formula; symmetry; case; theory; remark; top zone-centre optical mode [cm-1]; experimental value
10H-ZnS; -; -; r2SCAN+D3(BJ)-ATM; without LO-TO splitting; 346; ZnS (F-43m): highest zone-centre phonon 277 cm⁻¹ (Raman scattering at room temperature)
ordered Ba0.75Sr0.25O; Cmmm; -; r2SCAN+D3(BJ); without LO-TO splitting; 422; -
GaAsSSe3; P1; -; DFT-r2SCAN; without LO-TO splitting; 381; -
Ba2Rh; Fm-3m; -; PET-OMat-S (machine-learned potential); without LO-TO splitting; 86; -
Ta3Nb3As3Sb2P; C2; -2.25% biaxial strain in the (001) plane, other dimensions held; DFT-PBEsol; without LO-TO splitting; 375; -
TiGeO4; I4_1/a; -; DFT-r2SCAN; without LO-TO splitting; 811; -
LaCu3Si; P4mm; -; MACE-MPA-0 (machine-learned potential); without LO-TO splitting; 302; -
Ga2AlSb3; I-4m2; +2.4% uniaxial strain along [100]; DFT-PBEsol; without LO-TO splitting; 321; -
Cs2SrCdCl6; Fm-3m; -; DFT-PBEsol; without LO-TO splitting; 284; -
ZrPtZn; P-62m; with the lattice vectors of ZrPtAl; DFT-r2SCAN; "doubtful: it relaxed to a cell whose proportions differ from the given one's by over 8%; without LO-TO splitting"; 199; -
HgZn3S3Te; R3m; -0.8% uniaxial strain along [1-100]; Stillinger-Weber (force field); without LO-TO splitting; 454; -
ZrAgAl; P-6m2; -; DFT-PBEsol; without LO-TO splitting; 312; -
Hf2Zr2O; P-3m1; -; SevenNet-l3i5 (machine-learned potential); without LO-TO splitting; 608; -
NaGaSnS4; I-4; -; PET-OMAD-S (machine-learned potential); without LO-TO splitting; 359; -
PdPtAgZn; I4/mmm; -; DFT-PBEsol; without LO-TO splitting; 223; -
Ta4CuAgAl6; C2/m; -; MACE-MPA-0 (machine-learned potential); without LO-TO splitting; 281; -